PET-OMat-S (machine-learned potential) predicts that Na3Au (Fm-3m, #225) has a bulk modulus of 19 GPa.
DFT-LDA predicts that a 2D sheet of BiSbS3 (R3m, #160) (1 layer) has a theoretical smallest direct gap of 1.179 eV.
r²SCAN predicts that lithium niobite (LiNbO2) has a lattice constant a of 2.903 Å, a lattice constant c of 10.43 Å, a density of 5.748 g/cm³, a mean distance to the nearest neighbour of 2.118 Å and a shortest distance between two atoms of 2.112 Å. In the lab, it shows a = 2.9, c = 10.46 Å (experimental value quoted from earlier work).
PBE+D3(BJ) predicts that Li3AlGa2S6 (C2) has a static permittivity of 8.7.
GGA-PBEsol predicts that a (010) film of ZrO2 (about 8 Å thick) has an ionization potential of 3.74 eV.
PET-OMat-S+D3(BJ) (machine-learned potential) predicts that a 2D sheet of PbZnTe2 (P63mc, #186) (3 layers) has a cleavage energy of 0.34 J/m².
PW91 predicts that a (1 0 0) slab of lithium thiophosphate (Li3PS4) (I-42m, #121) (11.1 Å film) has an electron affinity of 3.48 eV.
GGA-PBE gives a neutral germanium-on-tellurium antisite (site 1 of 5) in Sn4Ge2SeTe5 (P3m1, #156) (36-atom cell) a mean outward shift of the defect site's first shell of neighbours of -0.325 Å and a largest shift of a host atom of 0.335 Å.
GGA-PBE gives Ti5C2N3 (C2/m, #12) a lattice constant a of 10.04 Å, a lattice constant b of 3.025 Å and a lattice constant c of 7.423 Å.
r²SCAN gives a (1 0 0) slab of Sc2S2Se (I-4m2, #119) (9.4 Å film) an electron affinity of 5.42 eV.
GGA-PBEsol predicts that a gallium dopant on a silicon site (site 7 of 8) in Si4GeC (Pm, #6) (1 in 24) (remark: doubtful) has a density of states within about 0.4 eV of the Fermi level of 0.185 states/eV per atom.
GGA-PBE predicts that a (0001) slab of corundum-type indium oxide (R-3c, #167) (4.8 Å film) has an ionization potential of 5.57 eV. When In2O3 (Ia-3) is measured, the ionisation energy is 8.15 eV.
GGA-PBE predicts that a neutral indium-on-phosphorus antisite in InAlPAs (R3m, #160) (28-atom cell, from the pure elements) (remark: doubtful: it includes the strain energy of another functional's geometry) has a defect formation energy of 3.52 eV.
MACE-MPA-0+D3(BJ) (machine-learned potential) predicts that Mg2Si (Fm-3m) has a shear modulus (Hill average) of 35.74 GPa, a Young's modulus (Hill average) of 88.27 GPa, an elastic constant C11 of 106.6 GPa, an elastic constant C12 of 29.99 GPa, an elastic constant C44 of 34.12 GPa and a Poisson's ratio (Hill average) of 0.235. When it is measured, the shear modulus is 47.6 GPa (Voigt average from measured stiffnesses), the Young's modulus is 117 GPa, the C11 is 121 GPa (300 K), the C12 is 22 GPa (300 K), the C44 is 46.4 GPa and the Poisson's ratio is 0.18.
GGA-PBEsol gives a (10-10) slab of silicon carbide (SiC) (P63/mmc, #194) (9.9 Å film) a density of states within about 0.2 eV of the Fermi level of 0.432 states/eV per atom.
PBE0 predicts that In9Al2GaTe3Se9 (P31m) (remark: doubtful: it includes the strain energy of another functional's geometry) has an energy of mixing from In3GaTeSe3 and In3AlTeSe3 in the P3m1 structure of -0.619 meV/atom.
GGA-PBE predicts that Si5GeN8 (Pm, #6) has a mean distance from Ge to its 4 nearest neighbours of 1.829 Å and a mean distance from Si to its 4 nearest neighbours of 1.753 Å.
r²SCAN+rVV10 predicts that a sheet of MnSb2F12 (P-1) (2 layers) has a mean distance to the nearest neighbour of 1.909 Å, a height between the outermost atoms of 15.55 Å and a mean spacing of the layers of 8.160 Å.
PBE+D3(BJ) predicts that a bismuth dopant on a tellurium site in Cd2SeTe (P3m1, #156) (1 in 9) (remark: doubtful) has a net spin moment of the cell of 0.000 μB and a largest spin moment on one atom of 0.000 μB.
GGA-PBEsol gives the (001) surface of HfTiSi4 (C2/m) (12.8 Å film) a work function of 4.75 eV.
HSE predicts that a chlorine dopant on a selenium site in SnSiS2Se2 (C2, #5) (25% Cl) has a theoretical widest gap near the Fermi level of 0.883 eV, a theoretical gap between filled and empty levels of 0.814 eV, a net spin moment of the cell of 1 μB and a largest spin moment on one atom of 0.168 μB.
r²SCAN predicts that a neutral Al interstitial in In2AlSb3 (P3m1) (24-atom cell) has a largest shift of a host atom of 0.250 Å.
PET-MAD-S 1.6 (machine-learned potential) gives Mg2Cd2ZnHg3Te8 (Cm, #8) an energy of formation of -0.57 eV per atom.
HSE predicts that Al2PSb (R3m, #160) has a theoretical smallest direct gap of 1.112 eV.
HSE06@PBE predicts that a (0 1 0) slab of HfMoO5 (Cm, #8) (5.7 Å film) (remark: doubtful: the cells may differ in a second way, such as a distortion that only some of them made, so their differences needn't come from the stated change) has a theoretical smallest direct gap of 4.170 eV.
SevenNet-l3i5 (machine-learned potential) gives an oxygen dopant on a nitrogen site (next to 6 Hf) in Hf3Zr2N5 (C2/m, #12) (1 in 15) a substitution energy of -1.12 eV.
GGA-PBE predicts that C substituting for N (site 1 of 6) in GaAl5N6 (Cm) (8.33% C) has a theoretical widest gap near the Fermi level of 2.856 eV and a theoretical gap between filled and empty levels of 0.000 eV.
WC predicts that a (1 1 1) slab of Mg3Sc (Pm-3m, #221) (10.3 Å film) has a density of states within about 0.2 eV of the Fermi level of 0.962 states/eV per atom.
PBEsol+D3(BJ) gives a sheet of GeAsSe (Pnna) (2 layers) an ionization potential of 5.36 eV.
DFT-LDA predicts that a (11-20) slab of InGaNAs (R3m, #160) (5.4 Å film) (remark: doubtful: the gap is so narrow that the bands may be crossed or inverted) has a theoretical smallest direct gap of 0.332 eV.
GGA-PBE predicts that a (11-20) slab of HfTaNb2N4 (P3m1, #156) (6.0 Å film) has a density of states within about 0.2 eV of the Fermi level of 0.599 states/eV per atom.
GGA-PBEsol gives a neutral missing oxygen atom (site 3 of 4) in a sheet of W4S3O5 (36-atom cell) (remark: doubtful) an electron affinity of 4.31 eV.